Simulation summary

B4 magnesium sulfide by r2SCAN => volume per atom 22.6 Å³ per atom [experimental value: MgS (Fm-3m): volume 17.61 Å³/atom (diffraction)]